Computed values

HSE03 gives the (010) surface plane of Ba3Zn2P4 (#12) (t_film = 6.5 Å) (remark: doubtful: the gap is so narrow that the bands may be crossed or inverted) a calculated E_g^dir of 0.088 eV.
N12-SX gives Si (P21/m) a calculated E_g^dir of 0.876 eV. Experiment gives Si (Fd-3m) a smallest direct gap of 3.4 eV (298 K, at Γ).
r²SCAN gives vacancy-ordered double perovskite Rb2ZrCl6 (#225) a calculated E_g^dir of 4.015 eV.
HSE06 predicts that the (10-10) surface plane of Cs2CaCdI6 (#164) (t_film = 21.4 Å) has a calculated E_g^dir of 3.498 eV.
HSE06 predicts that the (100) surface plane of wurtzite-derived BeSiN2 (t_film = 7.5 Å) has a calculated E_g^dir of 3.894 eV.
r²SCAN gives the (010) surface of HgSbTeI (Cm) (6.4 Å film) a calculated E_g^dir of 1.056 eV.
HSE06+D3(BJ) gives a freestanding sheet of GeP (#160) (2-layer-thick film) a calculated E_g^dir of 2.542 eV. Experiment gives bulk GeP (C2/m) a band gap of 0.9 eV.
HSEsol gives TlInF3 (#139) a calculated E_g^dir of 4.247 eV.
HSE06 predicts that the (110) surface plane of SrWO4 (#36) (t_film = 11.2 Å) (remark: doubtful: the cells may differ in a second way, such as a distortion that only some of them made, so their differences needn't come from the stated change) has a calculated E_g^dir of 4.747 eV.
HSE06 predicts that the (010) surface plane of BeZn3SeTe3 (#8) (t_film = 4.1 Å) has a calculated E_g^dir of 3.800 eV.
r²SCAN gives the (010) surface plane of Mg2ZrO4 (#12) (t_film = 6.6 Å) a calculated E_g^dir of 3.683 eV.
WC gives a film with its surfaces parallel to the (010) planes of MgCdHgS3 (t_film ≈ 8 Å, surface ∥ parent {100}_tet, Se replacing the outermost S) a calculated E_g^dir of 1.467 eV.
LDA predicts that the (100) surface plane of Mo2RuTe4 (#2) (t_film = 13.8 Å) has a calculated E_g^dir of 0.230 eV.
MS2 predicts that CuAlSSe (#9) has a calculated E_g^dir of 1.742 eV.
HSE06 gives the (001) surface of SnNb2O6 (C2/c) (11.1 Å film) a calculated E_g^dir of 3.255 eV.
HSE06 predicts that the (110) surface plane of Ag2PbBr4 (#12) (t_film = 4.2 Å) has a calculated E_g^dir of 2.585 eV.
r²SCAN gives a film with its surfaces parallel to the (001) planes of CsLiPbSe2 (with a thickness of about 10 Å, orientation given in the ordered crystal's own axes) a calculated E_g^dir of 1.968 eV.
HSE06 predicts that the (100) surface plane of Pb4CdTe5 (#12) (t_film = 15.4 Å) has a calculated E_g^dir of 1.090 eV.
vdW-DF-cx predicts that AlGeTe3 (#162) has a calculated E_g^dir of 1.177 eV.
r²SCAN predicts that the (11-20) surface of LiNbO2 (R3m) (10.1 Å film) has a calculated E_g^dir of 0.539 eV.
HSE06 predicts that ZnSeF (#5) has a calculated E_g^dir of 2.982 eV.
HSE06 predicts that the (100) surface plane of Sr2Zn3As2O2 (#139) (t_film = 6.1 Å) has a calculated E_g^dir of 0.997 eV.
N12-SX gives the (100) surface of MgCd4S5 (I-4m2) (4.1 Å film) a calculated E_g^dir of 3.304 eV.
HSE06 predicts that the (010) surface plane of ordered In1.5Ga0.5NAs (#8) (t_film = 3.8 Å) has a calculated E_g^dir of 2.615 eV.